Calculated properties

According to PBE, RuFe5Pt2 [Cmmm] (+2.25% shear strain between [100] and [010]) has a DOS near EF (about ±0.2 eV) of 1.358 states/eV per atom, a spin polarization ratio near the Fermi energy of -4.78 %, a maximum site-projected spin moment of 2.709 μB, an elastic strain energy of 2.324 meV/atom and a shear stress component of 2.491 GPa.
At the LAK level, rock-salt manganese monoxide (remark: not the ground state) shows a magnetic moment per atom of 2.50 μ_B/atom.
According to LDA, W2MoSnS8 [P-6m2] (remark: doubtful: it includes the strain energy of another functional's geometry) has a ΔEf of -0.79 eV/atom.
At the r²SCAN+rVV10 level, CdNiCl4 [C2/m] (+2.4% uniaxial strain along [010], other dimensions held) shows a magnetic moment per atom of 0.33 μ_B/atom.
According to PBEsol, ZrTiO4 [Cmmm] (+3% uniaxial strain along [001]) has a mean atomic volume of 11.7 Å3/atom.
At the r2SCAN level, Sc2AlN3 [Immm] (+1.5% biaxial strain in the (001) plane) shows a frequency of the lowest Γ-point optical mode (negative values denote imaginary frequencies) of -142.6 cm⁻¹.
Measurements on CuCrS2 (R3m) find an ordered moment of 2.37 μB (for Cr, by neutron diffraction). According to PBE, copper chromium disulfide (CuCrS2) [R-3m, no. 166] has a hole effective mass mh* harmonically averaged over directions of 0.543 m_0 and a maximum site-projected spin moment of 2.795 μB.
At the r2SCAN level, CoAgCu [P3m1] shows a DOS near EF (about ±0.4 eV) of 0.530 states/eV per atom and a maximum site-projected spin moment of 1.980 μB.
At the WC level, a freestanding sheet of PbBi2Se4 (+2% uniaxial strain in its plane, at right angles to a shortest lattice vector) shows a VBM depth below vacuum of 6.04 eV.
According to PBEsol, NbSiC2 [P63mc, no. 186] (at 6 GPa) has a total DOS at the Fermi energy of 0.444 states/eV per atom.
Experimentally, unstrained Ba2AgSi3 (Fddd) has a volume of 26.30 Å³/atom (diffraction). At the PET-OMat-S+D3(BJ) (machine-learned potential) level, Ba2AgSi3 [Fddd] (+1.2% uniaxial strain along [001]) shows a mean atomic volume of 26.1 Å3/atom.
At the r²SCAN+rVV10 level, SnGe4SeTe4 [Cm, no. 8] shows a hole effective mass mh* harmonically averaged over directions of 0.174 m_0.
At the rev-vdW-DF2 level, Zr4S3Se5 [P3m1, no. 156] shows a mean atomic volume of 24.1 Å3/atom.
At the PBEsol level, MgHgSe2 [Pm, no. 6] (+1% biaxial strain in the (001) plane, other dimensions held) shows an average nearest-neighbor distance ⟨dNN⟩ of 2.609 Å, a minimum distance from Mg to its nearest neighbors of 2.587 Å and a maximum distance from Mg to its first-shell neighbors of 2.600 Å.
In experiments on CaF2 (Fm-3m), the volume is 13.59 Å³/atom (diffraction). At the PBE+D3(BJ) level, orthorhombic calcium difluoride shows a mean atomic volume of 12.4 Å3/atom.
According to r2SCAN, NaNbN2 [R-3m, no. 166] (+2% biaxial strain in the (0001) plane) has a mean atomic volume of 12.3 Å3/atom.
At the PET-OMat-S (machine-learned potential) level, SrFeZrTiO6 [F-43m, no. 216] shows a mean atomic volume of 13.0 Å3/atom.
At the PBEsol level, Ag3CuCo2Sn2 [Amm2, no. 38] shows a ΔEf of 0.18 eV/atom.
According to PBEsol, SbBP2 [R3m, no. 160] (at 4.5 GPa) has a total DOS at the Fermi energy of 0.244 states/eV per atom and an average vF of 12.95 10⁵ m/s.
According to PBEsol, Ga2CO [P-6m2, no. 187] has a mean atomic volume of 11.6 Å3/atom.
At the optB88-vdW level, 2H-WSe2 [P63/mmc] (+1.2% biaxial strain in the (0001) plane) shows an elastic strain energy of 3.897 meV/atom and a mean biaxial stress (tension positive) of 2.427 GPa.
At the r2SCAN level, a freestanding sheet of Sb2SeTe2 (-1.5% uniaxial strain along a shortest lattice vector) shows an average nearest-neighbor distance ⟨dNN⟩ of 2.943 Å, a geometric thickness (center to center of the outermost atoms) of 7.285 Å, a minimum distance from Sb to its nearest neighbors of 2.802 Å, a maximum distance from Sb to its first-shell neighbors of 3.169 Å and an in-plane strain perpendicular to the loading direction of 0.440 %.
In the lab, CdZn3O4 (alloy, P63mc) shows a band gap of 2.46 eV (film, near-band-edge luminescence). According to HSE06@PBE, CdZn3O4 [Cm, no. 8] (-1% uniaxial strain along [100]) has a theoretical VBM–CBM gap of 1.89 eV.
At the CHGNet 0.3.0 (machine-learned potential) level, Pr2ZnO4 [I4/mmm, no. 139] shows a frequency of the lowest Γ-point optical mode (negative values denote imaginary frequencies) of 78.22 cm⁻¹.
According to HSEsol, BaAl2ZrO6 [R32, no. 155] has a theoretical VBM–CBM gap of 4.46 eV.
According to r²SCAN+D3(BJ), antifluorite dipotassium selenide (on the lattice of K2S) has a frequency of the lowest Γ-point optical mode (negative values denote imaginary frequencies) of 145.6 cm⁻¹.
According to r2SCAN, Sr2SnNbO6 [P4/mmm, no. 123] has a DOS near EF (about ±0.2 eV) of 0.324 states/eV per atom.
In experiments on ZrRu (Pm-3m), the volume is 17.21 Å³/atom (diffraction). At the MS2 level, B2 ZrRu [Pm-3m] shows a mean atomic volume of 17.1 Å3/atom.
According to HSE06, LaY4N5 [R-3m, no. 166] (+1% biaxial strain in the (0001) plane) has a theoretical VBM–CBM gap of 0.97 eV.
At the GLLB-SC level, orthorhombic perovskite strontium tin oxide [Pnma, no. 62] shows a CBM effective mass of 0.36 m_0.
At the r2SCAN level, ThPd [Pnma, no. 62] (+0.5% biaxial strain in the (001) plane) shows a maximum distance from Th to its first-shell neighbors of 3.164 Å and an εzz (z normal to the (001) plane) of -0.767 %.
At the LDA level, InH2F [P4/mmm] (-1.5% biaxial strain in the (001) plane) shows a DOS near EF (about ±0.2 eV) of 0.068 states/eV per atom.